Formula & Symmetry & System & Theory & Remark & Result & experiment \\
\hline
L12 AuCu$_3$ & Pm$\bar{3}$m, #221 & at 4 GPa & vdW-DF2 & doubtful & average Fermi velocity 9.185 10⁵ m/s & - \\
alpha-Zr & - & - & r²SCAN & doubtful & average Fermi velocity 3.432 10⁵ m/s & - \\
AuCu$_2$In & P3m1, #156 & on the lattice of AuAg2In & PBE & doubtful & average Fermi velocity 9.620 10⁵ m/s & - \\
D022 VAl3 & I4/mmm & - & r²SCAN & - & average Fermi velocity 2.245 10⁵ m/s & - \\
B2 CoAl & Pm-3m & +1.5% uniaxial strain along [110] & PBEsol & doubtful & average Fermi velocity 2.904 10⁵ m/s & - \\
hcp Y & P6$_3$/mmc, #194 & - & AM05 & doubtful & average Fermi velocity 2.662 10⁵ m/s & - \\
L12 TiPd$_3$ & Pm$\bar{3}$m, #221 & +1.6% uniaxial strain along [001] & LDA & - & average Fermi velocity 2.596 10⁵ m/s; E(ε) − E(0) 2.264 meV per atom; axial stress under uniaxial loading (tensile positive) 3.343 GPa & - \\
L12 Ni$_3$Si & - & -1.6% uniaxial strain along [110] & PBE & - & average Fermi velocity 1.655 10⁵ m/s; E(ε) − E(0) 2.700 meV per atom; axial stress under uniaxial loading (tensile positive) -5.016 GPa & - \\
fcc Ca & - & - & PBEsol & - & average Fermi velocity 3.644 10⁵ m/s; G$_{Hill}$ 8.07 GPa; Young's modulus (Voigt–Reuss–Hill average) 21.07 GPa; elastic stiffness constant C$_{11}$ 22.87 GPa; elastic stiffness constant C$_{12}$ 15.64 GPa; elastic stiffness constant C$_{44}$ 13.69 GPa & shear modulus = 7.85 GPa (0 K), Young's modulus = 20.7 GPa (FCC, 298 K), C11 = 27 GPa, C12 = 18.2 GPa, C44 = 16 GPa \\
Ti$_2$RuCu & P4mm, #99 & - & r²SCAN & - & average Fermi velocity 2.852 10⁵ m/s; intraband plasma frequency ω$_p$ (isotropic average) 4.104 eV; Drude plasma frequency for light polarized in the basal plane 3.940 eV; intraband plasma frequency ω$_p$ (E ∥ c) 4.414 eV; product of resistivity and electron mean free path, averaged over directions 10.22 10⁻¹⁶ Ω m²; resistivity–mean free path product in the basal plane 10.70 10⁻¹⁶ Ω m² & - \\
IrSn$_2$ & Fm$\bar{3}$m, #225 & - & PBE+SOC & doubtful & average Fermi velocity 7.035 10⁵ m/s & - \\
L11 PtCu & R-3m & at 20 GPa & PBE & - & average Fermi velocity 8.073 10⁵ m/s; intraband plasma frequency ω$_p$ (isotropic average) 7.466 eV; Drude plasma frequency for light polarized in the basal plane 8.340 eV; intraband plasma frequency ω$_p$ (E ∥ c) 5.300 eV; product of resistivity and electron mean free path, averaged over directions 7.765 10⁻¹⁶ Ω m²; resistivity–mean free path product in the basal plane 6.354 10⁻¹⁶ Ω m² & - \\
RhCuAl$_2$ & P3m1, #156 & - & r²SCAN & - & average Fermi velocity 5.916 10⁵ m/s; G$_{Hill}$ 55.18 GPa; Young's modulus (Voigt–Reuss–Hill average) 146.2 GPa; elastic stiffness constant C$_{11}$ 212.1 GPa; elastic stiffness constant C$_{12}$ 95.02 GPa; elastic stiffness constant C$_{13}$ 92.70 GPa & - \\
CsCl-type MgPd & Pm-3m & +2% biaxial strain in the (001) plane, other dimensions held & PBEsol & doubtful & average Fermi velocity 6.235 10⁵ m/s; E(ε) − E(0) 7.067 meV per atom & - \\
YGa2 & P6/mmm & -2.25% biaxial strain in the (11-20) plane & PBEsol & - & average Fermi velocity 6.119 10⁵ m/s; intraband plasma frequency ω$_p$ (isotropic average) 4.928 eV; product of resistivity and electron mean free path, averaged over directions 14.05 10⁻¹⁶ Ω m²; E(ε) − E(0) 10.97 meV per atom; mean biaxial stress (tension positive) -3.956 GPa & - \\
PbSn$_2$ & Fm$\bar{3}$m, #225 & - & PBE+SOC & doubtful & average Fermi velocity 7.082 10⁵ m/s & - \\
NbIr & Pmma & on the lattice of WIr & PBEsol+SOC & doubtful & average Fermi velocity 4.307 10⁵ m/s & - \\